orthorhombic Rb2AgVS4 (No. 70) was studied in DFT-PBE, where its lattice constant a equals 5.834 Å, its lattice constant b equals 13.752 Å and its lattice constant c equals 23.774 Å. Measurements on it find a = 5.82, b = 13.359, c = 23.184 Å (diffraction, on the paper's own axes).

Nb3Ir (Pm-3n) was studied in RPBE, where its net moment equals 0.0 μB per atom.

CdCl2-type NiI2 (R-3m) was studied in r2SCAN+U+rVV10, with HSE06's ε∞, where its static permittivity equals 7. Experimentally, it has a static permittivity of 8 (in the basal plane, infrared reflectivity).

orthorhombic SrBi2Nb2O9 was studied in SCAN, where its volume equals 14 Å³ per atom. Experimentally, it has a volume of 13.53 Å³/atom (diffraction).

rock-salt CaSe (No. 225) was studied in r2SCAN+D3, where its highest phonon at Γ with LO-TO splitting equals 270 cm⁻¹ and its LO phonon at Γ equals 270 cm⁻¹. Measurements on it find a zone-centre LO phonon of 220 cm⁻¹.

Within HSE06+D3, double perovskite Ba2MgWO6 is found to have a volume of 13 Å³ per atom. When it is measured, the volume is 13.32 Å³/atom (diffraction).

rock-salt YbS was studied in optB86b-vdW, where its isotropic shear modulus equals 54.6 GPa, its isotropic Young's modulus equals 130 GPa, its isotropic Poisson's ratio equals 0.186, its elastic constant C11 equals 187 GPa, its elastic constant C12 equals 9.8 GPa and its elastic constant C13 equals 9.8 GPa.

monoclinic KLuW2O8 (No. 15) was studied in RPBE, where its highest phonon at Γ with LO-TO splitting equals 902 cm⁻¹.